[RPBE] copper vacancy on the (111) face of fcc copper, unreconstructed surface (remark: the same calculation in r2SCAN missed its lab check on pure metals' adatoms): migration barrier = 0.63 eV, activation energy of diffusion, formation plus migration = 1.35 eV
[transition-state theory on rev-vdW-DF2//r2SCAN+rVV10] amorphous Al2O3 with 7.2 OH per nm², reaction O-H* + RuCp2 → O-Ru(C5H5)* + CpH (RuCp2 = bis(cyclopentadienyl)ruthenium), 1.11 nm² cell, gas at 10 Pa (remark: this method missed its lab check on sticking probabilities; one patch of a glass that a learned potential made; the slab has a lower form): Arrhenius activation energy of the reaction from the adsorbed state (250 °C) = 1.97 eV, log10 of the rate constant of the reaction from the adsorbed state in s⁻¹ (250 °C) = -7.2, log10 of the reverse rate constant in s⁻¹ (250 °C) = 7.8, log10 of the reaction probability per collision (250 °C) = -17.2
[rev-vdW-DF2] ε-zirconium dihydride: volume = 9 Å³ per atom; vs observed: volume = 9.13 Å³/atom (diffraction)
[r2SCAN ΔSCF on r2SCAN+rVV10 geometries] clean Rh(111), surface Rh atom (bonded to 9 Rh, and to C and W of the adsorbate; 0.2 Å above the adsorbate-free surface's top heavy atom; one of 2 alike) beside reacted W(CO)6 (split into C4O4W (on Rh) and 2 × CO (on Rh)), surface coverage 1.01 nm⁻² (remark: its lab check passed, but had no case like this; other products may be lower): core-level Rh 3d5/2 binding energy (from the Fermi level, calibrated to one measured line) = 306.97 eV, core-level Rh 3d5/2 binding-energy shift (relative to the substrate's own line) = -0.25 eV, initial-state part of the Rh 3d5/2 shift (relative to the substrate's own line) = -0.40 eV, final-state (screening) part of the Rh 3d5/2 shift (relative to the substrate's own line) = 0.15 eV
[r2SCAN + Landauer transport] W-W contact between bcc (110) faces with interfacial F at 3.5 at/nm², bottom-up layer sequence, 0° between close-packed rows (remark: this method missed its lab check on sharp joins of pure metals; an idealized interface): specific resistance = 0.707 fΩ m², mean electron reflection probability = 36.2 %, Landauer conductance per area = 0.5114 ×10¹⁵ S/m²
[TASK] oxygen vacancy (V_O) close to the interface between amorphous Al2O3 and amorphous In3GaZn2O8, interface 1, depth 2.3 Å into a-In3GaZn2O8, CN(Ga) = 2, CN(Zn) = 1 (remark: one site in one model; includes a wider rearrangement of the stack; not converged with the cell's size; a lower structure may be missing; the same calculation in HSE06 missed its lab check): effective correlation energy U (charge +1) = -1.62 eV
[r2SCAN+rVV10] hydrogen-terminated silicon (100)-(2×1) with one hydrogen atom at each end of every dimer, band of the antisymmetric C-H stretch of CH2 bonded to C and Si (mixed with the antisymmetric C-H stretch of CH2 bonded to two C; one mode per cell) at the reacting site after the step Si-H* + Si(nPr)(OMe)3 → Si-Si(nPr)(OMe)2* + MeOH, cell area 1.2 nm² (remark: the product may have lower forms): mean length of the stretching bonds = 1.099 Å, Cartesian force constant between the bond's two atoms (along the bond) = 28.7 eV/Å², share of the named motion in the band = 55 %
[r²SCAN] ZrO2 with the monoclinic P21/c structure, Sc acceptors on 6.25% of the cation sublattice, O-site vacancies (1.56%) providing charge compensation, film constrained in plane to the (111) net of the polar phase, biaxially strained by -1%, own lowest-energy orientation, alloy modeled by one Zr30Sc2O63 SQS (remark: not checked against measurements; the monoclinic phase is strongly distorted): calculated band gap (counting any defect levels) = 4.2 eV
[GGA-PBEsol] Ge-doped zinc-blende Al0.67Sc0.33N (6.25% of cation sites) with 2.08% compensating cation vacancies, no applied stress, one SQS realization with cell contents Al28Sc16Ge3N48 (remark: not checked against measurements): energy relative to the wurtzite phase = 97.1 meV per formula unit
[BEEF-vdW on rescaled rev-vdW-DF2 geometries] Al3Ta(110) slab with one Ag atom substituted at the Ta site 4.0 Å below its Al-terminated surface (remark: the same calculation in rev-vdW-DF2 missed its lab check on pure metals): substitution energy (Ag taken from solid Ag, Ta returned to solid Ta) = 1.78 eV
[LAK on r2SCAN geometries] amorphous 1:1:2 indium-gallium-zinc oxide, O atom (bonded to 1 In, 1 Ga and 2 Zn at 1.90 to 2.30 Å), no defects, quench #6 (remark: such values missed their lab check; a learned potential made the glass): quadrupole coupling C_Q of ¹⁷O = 3.85 MHz
[HSE] an O vacancy near the interface of amorphous HfO2 on amorphous In2O3, 2.4 Å into the amorphous In2O3 from interface 1, total charge +2, reaction: H in the O vacancy + H on a nearby anion → the vacancy + H2 (remark: one path at one site in one model; an end point may not be fully relaxed; may include a change elsewhere in the stack; the reactants have a lower arrangement; not checked against measurements): forward barrier = 1.32 eV, reaction energy (final less initial state) = 1.06 eV
[ωB97M-V/SMD//B3LYP-D4] the aqueous cleavage of the Ge-Si bond of Ge(SiH3)(OH)2-SiH3 (a cluster model of SiGe) by water (helped by F⁻), 3 further explicit waters, etchant at 1 mol/L, associative path (remark: this method missed its lab check; in ωB97M-V/SMD it lies below a neighboring minimum, so is no barrier from that side): Gibbs energy of the third transition state relative to the separated reactants (2 H transfers, 25 °C) = 125.1 kJ/mol
[ωB97M-V//PBE0-D3(BJ)] gas-phase reaction SnMe3(NiPr2) → SnMe3(NHiPr) + propene (remark: not checked against measurements): reaction enthalpy at 298 K = 62.9 kJ/mol, Gibbs energy of reaction at 298 K and 1 bar = 5 kJ/mol, Gibbs energy of reaction at 500 K and 1 bar = -34 kJ/mol, Gibbs energy of reaction at 700 K and 1 bar = -72 kJ/mol
[r2SCAN-D4//ωB97X-D3(BJ)] ionizing collision of an electron with a free PFBr2 molecule producing PFBr + Br⁺ + 2e (remark: not checked against measurements): thermochemical threshold energy at 0 K = 14.61 eV
[CCSD(T)//ωB97X-D3(BJ)] appearance of Ga⁺ from gas-phase GaH under electron impact (co-products: H + 2 e⁻) (remark: not checked against measurements): thermochemical threshold energy at 0 K = 8.78 eV
[HSE06 on r2SCAN geometries] amorphous 2:1:1 indium-gallium-zinc oxide, O atom (bonded to 2 In and 2 Zn; 3.48 Å from the defect) at interstitial H (charge -1; as H on metal; nearest metals Zn at 1.7 Å, In at 1.9 Å, In at 2.6 Å, Zn at 2.7 Å and In at 3.0 Å) (remark: such values missed their lab check; a learned potential made the glass; usually not the lowest form at this charge): quadrupole coupling C_Q of ¹⁷O = -2.31 MHz
[r²SCAN] In2O3 in the amorphous phase, O atom (bonded to 4 In; 3.67 Å from the defect) at an O vacancy (charge +2; the missing O was bonded to 4 In; nearest metals In at 2.1 Å, In at 2.2 Å, In at 2.9 Å, In at 3.0 Å and In at 3.9 Å) (remark: such values missed their lab check; a learned potential made the glass): quadrupole coupling C_Q of ¹⁷O = 3.55 MHz, field-gradient asymmetry η = 0.70
[LAK] Ba3Cd2As4 in C2/m, r2SCAN structure, axes b < c < a (remark: without dispersion, so weakly bound layers or chains may lie too far apart; its Fermi surface is small, so slight doping could change this greatly; it has a gap, or nearly one, in some functional, so may be no metal): mean Fermi velocity = 2.37 ×10⁵ m/s
[RPBE on r2SCAN+rVV10 geometries] one Re atom on free-standing monolayer 1H-MoS2 with a vacancy of one Mo and all its six S neighbours (remark: the same calculation in r2SCAN+rVV10 missed its lab check; includes a lasting relaxation of the sheet; the empty opening is metastable; a lower state that displaces an atom of the sheet isn't counted): energy relative to an adatom on the pristine sheet (at its deepest site) = -6.31 eV
[detailed balance with unit sticking on rev-vdW-DF2] CH2CHOH adsorbed on the Mo(110) surface (remark: this method missed its lab check on binding energies): log10 of the desorption rate constant in s⁻¹ (200 °C) = -1.7, log10 of the desorption rate constant in s⁻¹ (300 °C) = 1.7, log10 of the desorption rate constant in s⁻¹ (400 °C) = 4.1
[r2SCAN on r2SCAN+rVV10 geometries] Si2N2O glass, one triplet O2 molecule, at one cell's bottleneck, in a ring of 6 Si, 5 N and 1 O atoms, centred 1.85 Å from the nearest atom of the undisturbed glass, closest contact O to N 2.36 Å (remark: not checked against measurements; a learned potential made the glass; the search can miss sites where the gas takes an electron or reacts; for the intact gas, which may also react with the glass): barrier to permeation (highest point of the easiest path through the glass, relative to the free gas) = 3.23 eV, barrier to diffusion (highest point of the easiest path through the glass, relative to the lowest site) = 2.46 eV
[ωB97X-D3(BJ)] gaseous AlF(OH), name: fluoro(hydroxo)aluminium: Hirshfeld charge on the Al atom = 0.54 e, Hirshfeld charge on the F atom = -0.30 e, Hirshfeld charge on the hydroxo ligand = -0.23 e, Hirshfeld spin population on the Al atom = 0.85, Hirshfeld spin population on the F atom = 0.06, Hirshfeld spin population on the hydroxo ligand = 0.10
[r2SCAN-D4/SMD//B3LYP-D4] the aqueous reaction H2O2 + GeH(SiH3)3 → H2O + Ge(OH)(SiH3)3, undissociated molecules at 1 mol/L in pure water, no explicit solvent (remark: checked against only a few measurements): Gibbs energy of reaction at 25 °C = -337.1 kJ/mol
[ωB97X-D3(BJ)] gaseous Si(OH)(OEt)3, name: triethoxy(hydroxy)silane: shortest Si-O distance (center to ligand) = 1.630 Å, longest Si-O distance (center to ligand) = 1.639 Å, smallest O-Si-O angle = 106 degrees, largest O-Si-O angle = 116 degrees
[PBEsol + Boltzmann transport with a constant relaxation time] Nb5Ge3 in I4/mcm, #140, r2SCAN-optimized geometry (remark: the same calculation in r2SCAN missed its lab check on Hall coefficients for a constant mean free path): ordinary weak-field Hall coefficient at 295 K (negative if electron-like) (field along a) = -11.1 ×10⁻¹⁰ m³/C, ordinary weak-field Hall coefficient at 295 K (negative if electron-like) (field along c) = -5.99 ×10⁻¹⁰ m³/C, ordinary weak-field Hall coefficient at 295 K (negative if electron-like) (averaged over directions) = -9.37 ×10⁻¹⁰ m³/C
[DD-RSH-CAM] monoclinic As2Se3 in P21/c, Ga on As's site, on the 4e site with 3 Se neighbours at a mean 2.42 Å: distance from the Ga atom to its nearest neighbour, Se (charge 0) = 2.40 Å, displacement of the Ga atom from the lattice site (charge 0) = 0.54 Å, distance from the Ga atom to its nearest neighbour, Se (charge -2) = 2.61 Å, displacement of the Ga atom from the lattice site (charge -2) = 0.28 Å
[ωB97X-D3(BJ)] silyl-transfer reaction VOCl3 + Si2H6 → VO(SiH3)Cl2 + SiH3Cl in the gas phase: Si-Cl distance (new bond in the second product) = 2.05 Å, Si-Cl Mayer bond order (new bond in the second product) = 1.13, Hirshfeld charge on the Si in the second product = 0.34 e
[G₀W₀@r2SCAN + r2SCAN relaxation energies] B-tantala in C2/c, #15, substitutional Pb on the Ta site (Pb(Ta)) (remark: spin-orbit coupling matters here, and is left out; the host's gap is unsure; the carriers probably lie mostly on the host's atoms; not converged with the cell's size; not checked against measurements): transition level above valence band (-1/-3) = 3.26 eV
[PBE0-D3(BJ)//ωB97X-D3(BJ)] the gas-phase ion-pair formation e⁻ + InMe(NMe2) → InMe⁺ + NMe2⁻ + e⁻ (remark: not checked against measurements): thermochemical threshold energy at 0 K = 7.91 eV
[harmonic transition-state theory on rev-vdW-DF2] decomposition of chemisorbed or physisorbed CH3N(C)CHCH2 to surface-bound CH3N(C)CHCH and H on Al/Co-terminated CoAl(110) (remark: this method missed its lab check on barriers; the program warned about an electronic state): log10 of the forward rate constant in s⁻¹ (200 °C) = 8.5, log10 of the forward rate constant in s⁻¹ (300 °C) = 9.2, log10 of the forward rate constant in s⁻¹ (400 °C) = 9.7, log10 of the backward rate constant in s⁻¹ (300 °C, per site at unit coverages) = 0.3
[r2SCAN+rVV10] rutile TiO2 with 5.2 substitutions per nm² (2 F for one O) on its originally clean (110) facet, 1.15 nm² surface cell (remark: from a provisional projection; sensitive to the slab's thickness): mean F-Ti ICOHP (added F bonded to 1 Ti) = -6.63 eV, mean F-Ti bond order ICOBI (added F bonded to 1 Ti) = 1.00